Simulation summary

Crystal; Space group; Case; Method; Result; observed
L12 CrPt3; Pm-3m; Sb substituting for Cr, 1 in 8; N12; "density of states within about 0.4 eV of the Fermi level 1.125 states/eV per atom; spin polarisation near the Fermi level 55.15 %; largest spin moment on one atom 2.724 μB"; -
trigonal YScAu₂Ge₂ (11-20); P3m1; film 6.5 angstroms in thickness; HSE; work function 4.31 eV; -
monoclinic ZrO₂ (110); P2₁/c; film 7.3 angstroms in thickness; HISS; calculated band gap 6.19 eV; bulk ZrO2 (P21/c): band gap = 5.5 eV
trigonal MgZn₂O₃; P-3m1; neutral Mg-site vacancy, simulation box of 24 atoms; r²SCAN; "net spin moment of the cell 2 μB; largest spin moment on one atom 0.173 μB"; -